Ta7Co [Im-3m]
functional: r²SCAN
volume per atom: 17.0 Å3/atom

TiPd2Ag4 [C2/m], +1% uniaxial strain along [010]
functional: EAM (force field)
remark: doubtful: it relaxed to a cell whose proportions differ from the given one's by over 8%
volume per atom: 16.5 Å3/atom

SrLaNaSTe2 [Cmcm]
functional: GGA-PBEsol
volume per atom: 29.8 Å3/atom

LaLiCu2Ni2 [P-3m1], +2% biaxial strain in the (10-10) plane
functional: GGA-PBEsol
volume per atom: 15.4 Å3/atom

C52H62Si2 [P-1], at 3 GPa
functional: r²SCAN+D3(BJ)
volume per atom: 7.8 Å3/atom
measured: C52H62Si2 (P-1) at ambient pressure: volume 9.86 Å³/atom (296 K, diffraction)

Pt2NiSi2 [P3m1]
functional: PET-OMat-S (machine-learned potential)
volume per atom: 15.8 Å3/atom

Ca4P2ClI [R-3m]
functional: r²SCAN
volume per atom: 27.7 Å3/atom

CaMg2CdTe3Se [Cmcm]
functional: PET-OMat-S (machine-learned potential)
volume per atom: 27.5 Å3/atom

In3Ba2SrAsSb2 [Amm2]
functional: GGA-PBEsol
volume per atom: 31.5 Å3/atom

CBr3F3Ge [C2/m], at 4 GPa
functional: rVV10
volume per atom: 19.5 Å3/atom

Ba4ZrTaRu2O12 [R-3m]
functional: MACE-MPA-0 (machine-learned potential)
volume per atom: 14.8 Å3/atom

Rh3IrAl4 [P4/mmm], +2% biaxial strain in the (110) plane
functional: LAK
volume per atom: 13.9 Å3/atom

NpO2F2 [R-3m]
functional: HSE06+D3(BJ)
volume per atom: 14.9 Å3/atom

Ti2S3Te [P3m1], at 4 GPa
functional: HSE06+D3(BJ)
volume per atom: 18.2 Å3/atom

TaCo [Pm-3m], -1% biaxial strain in the (001) plane
functional: DFT-LDA
remark: not the ground state; doubtful
volume per atom: 13.5 Å3/atom

RuAl2 [I4/mmm], +0.5% uniaxial strain along [001]
functional: MACE-MPA-0 (machine-learned potential)
volume per atom: 13.8 Å3/atom

TiCl2 [Fmm2]
functional: HSE06+D3
volume per atom: 19.2 Å3/atom

Sn4Pb2STe5 [P3m1], +1.5% uniaxial strain along [11-20]
functional: HSE
volume per atom: 32.1 Å3/atom

Ga4AlAs3Sb2 [Imm2], -0.75% biaxial strain in the (100) plane
functional: GGA-PBEsol
volume per atom: 24.7 Å3/atom

AlGaN2 [P3m1], -2.4% uniaxial strain along [11-20]
functional: GGA-PBEsol
volume per atom: 10.8 Å3/atom

K2MgZrSe3S [C2/m], C2/m order with 50% unlike pairs
functional: r²SCAN
volume per atom: 25.5 Å3/atom

NiSbSn [R-3m], -0.5% biaxial strain in the (0001) plane
functional: GGA-PBEsol
volume per atom: 20.4 Å3/atom

Ba2IrNiCd4 [Amm2]
functional: SevenNet-l3i5 (machine-learned potential)
volume per atom: 26.5 Å3/atom

CoN [F-43m]
functional: optB88-vdW
volume per atom: 9.7 Å3/atom